First-principles data

Task: estimate the HISS result for rhombohedral CoAl4 (R-3m) (remark: doubtful: the run may have ended in a false, metastable or unconverged electronic or spin state; without LO-TO splitting).
Answer: highest Γ-point phonon frequency 318 cm^-1

Q: What does rev-vdW-DF2 give for monoclinic Sn2Pb2STe2Se (Pm) (remark: without LO-TO splitting)?
A: The highest Γ-point phonon frequency is 235 cm^-1.

Q: What does HSE06 give for Ni3Si (Pm-3m) (+1% uniaxial strain along [110]) (remark: without LO-TO splitting)?
A: The highest Γ-point phonon frequency is 332 cm^-1.

Q: What does PET-OMat-S (machine-learned potential) give for VNi3Se4 (P-43m) (remark: without LO-TO splitting)?
A: The highest Γ-point phonon frequency is 352 cm^-1.

Q: What does r²SCAN give for zinc-blende GaSb (F-43m) (remark: without LO-TO splitting)?
A: The highest Γ-point phonon frequency is 223 cm^-1.
In the lab, it shows a highest zone-centre phonon of 226 cm⁻¹ (by Raman scattering, on a bulk sample).

Q: What does r²SCAN give for ZnScAlSe3Te (P1) (remark: without LO-TO splitting)?
A: The highest Γ-point phonon frequency is 358 cm^-1.

Q: What does r²SCAN give for tetragonal Cr3WSb8 (P422) (remark: without LO-TO splitting)?
A: The highest Γ-point phonon frequency is 201 cm^-1.

Task: estimate the SevenNet-l3i5 (machine-learned potential) result for trigonal In2GaAl3N6 (P31m) (remark: without LO-TO splitting).
Answer: highest Γ-point phonon frequency 694 cm^-1